## Al3NiTi2 in R-3m
LDA results
density of states within about 0.2 eV of the Fermi energy: 1.091 states/eV per atom

## Ru3Ti in Imm2
mBEEF results
density of states within about 0.2 eV of the Fermi energy: 0.925 states/eV per atom
mean Fermi speed: 3.743 10⁵ m/s

## Mn2Pu in Fd-3m
r2SCAN results
density of states within about 0.2 eV of the Fermi energy: 2.302 states/eV per atom

## PdFe4Hf in F-43m
r2SCAN results
density of states within about 0.2 eV of the Fermi energy: 0.741 states/eV per atom
spin polarization near the Fermi level: -66.58 %
Hill-averaged shear modulus G_H: 82.40 GPa
Young's modulus (Voigt–Reuss–Hill average): 211.6 GPa
C11: 258.9 GPa
C12: 115.7 GPa

## ordered YP0.2As0.8 in Immm, +2.4% biaxial (001) strain at constant perpendicular cell length
r2SCAN results
density of states within about 0.2 eV of the Fermi energy: 0.067 states/eV per atom
E(ε) − E(0): 16.66 meV atom⁻¹
mean biaxial stress (tension positive): 4.391 GPa

## Ga2Ag7 in P-3m1, uniaxial [0001] strain of +2%, laterally clamped
PBEsol results
density of states within about 0.2 eV of the Fermi energy: 0.268 states/eV per atom
uniaxial stress σ (positive in tension): 2.901 GPa

## SnTaMoS6 in P3m1, at 1.5 GPa
M06-SX results
density of states within about 0.2 eV of the Fermi energy: 0.177 states/eV per atom

## Ta5TiGe3 in R3, biaxial ε_∥ = +0.8%, (0001) plane
HSE06 results
density of states within about 0.2 eV of the Fermi energy: 0.343 states/eV per atom
E(ε) − E(0): 1.367 meV atom⁻¹
mean biaxial stress (tension positive): 1.296 GPa

## GaPbAg2La4 in R-3m, +1.2% [11-20] uniaxial strain
r2SCAN results
density of states within about 0.2 eV of the Fermi energy: 0.984 states/eV per atom
E(ε) − E(0): 0.489 meV atom⁻¹
uniaxial stress σ (positive in tension): 0.477 GPa

## NiCo2Fe in P2/m
AM05 results
density of states within about 0.2 eV of the Fermi energy: 0.862 states/eV per atom
mean Fermi speed: 3.058 10⁵ m/s
spin polarization near the Fermi level: -62.44 %
highest spin moment of any atom: 2.546 μ_B

## Sn2Pt3NiLa4 in Cm
r2SCAN+rVV10 results
density of states within about 0.2 eV of the Fermi energy: 0.661 states/eV per atom

## InTlTe in C2/m, using the TlInSe cell parameters
r2SCAN results
density of states within about 0.2 eV of the Fermi energy: 0.263 states/eV per atom

## AlMnSi in P4/nmm
PBEsol results
density of states within about 0.2 eV of the Fermi energy: 0.532 states/eV per atom
spin polarization near the Fermi level: -56.57 %
Hill-averaged shear modulus G_H: 70.50 GPa
Young's modulus (Voigt–Reuss–Hill average): 183.1 GPa
C11: 221.0 GPa
C12: 123.5 GPa

## Al4Fe3Mn in P4/mmm
r2SCAN+rVV10 results
remark: doubtful: the cells may be in different spin or electronic states, so their differences needn't come from the stated change
density of states within about 0.2 eV of the Fermi energy: 0.508 states/eV per atom
spin polarization near the Fermi level: -22.03 %
highest spin moment of any atom: 2.899 μ_B
orbital moment m_orb of the most strongly magnetic element: 0.019 μ_B

## PtMo in Pmma
r2SCAN+rVV10 results
density of states within about 0.2 eV of the Fermi energy: 0.660 states/eV per atom
mean Fermi speed: 3.996 10⁵ m/s

## BiSc2Se in R3m
r2SCAN results
density of states within about 0.2 eV of the Fermi energy: 0.604 states/eV per atom
mean Fermi speed: 3.190 10⁵ m/s

## lead iron tantalate in P4/mmm
r2SCAN+SOC results
remark: not the ground state
density of states within about 0.2 eV of the Fermi energy: 0.111 states/eV per atom
highest spin moment of any atom: 4.077 μ_B
highest atom-resolved orbital moment m_L in absolute value: 0.027 μ_B
expt.: Pb2FeTaO6 (alloy, R3m): ordered moment 3.08 μB (for Fe, 10 K, neutron powder diffraction)

## Cu4Ag3Rh in P2/m
LDA results
density of states within about 0.2 eV of the Fermi energy: 0.469 states/eV per atom

## Al4Ag5 in Immm, +2.4% biaxial (010) strain at constant perpendicular cell length
PBEsol results
density of states within about 0.2 eV of the Fermi energy: 0.372 states/eV per atom
E(ε) − E(0): 11.08 meV atom⁻¹
mean biaxial stress (tension positive): 4.299 GPa

## HfMgTe2 in P6_3/mmc
PBEsol results
density of states within about 0.2 eV of the Fermi energy: 0.074 states/eV per atom
Hill-averaged shear modulus G_H: 34.80 GPa
Young's modulus (Voigt–Reuss–Hill average): 89.65 GPa
C11: 102.7 GPa
C12: 42.84 GPa
C13: 58.43 GPa

## InHgSb in C2/m
TM results
density of states within about 0.2 eV of the Fermi energy: 0.358 states/eV per atom

## PtVSe3Te in Cm, biaxial ε_∥ = +1%, (100) plane
rev-vdW-DF2 results
remark: doubtful: the average over energy may be far from the value at the Fermi level itself, and can even change the other way
density of states within about 0.2 eV of the Fermi energy: 0.477 states/eV per atom
spin polarization near the Fermi level: 50.70 %

## TaU2 in I4/mmm
r2SCAN results
density of states within about 0.2 eV of the Fermi energy: 2.096 states/eV per atom
mean Fermi speed: 2.285 10⁵ m/s

## CaAuGa6 in P4/mmm, -1.5% biaxial strain in the (001) plane
PBEsol results
remark: doubtful: the k-mesh, or the interpolation on it, may be too coarse
density of states within about 0.2 eV of the Fermi energy: 0.269 states/eV per atom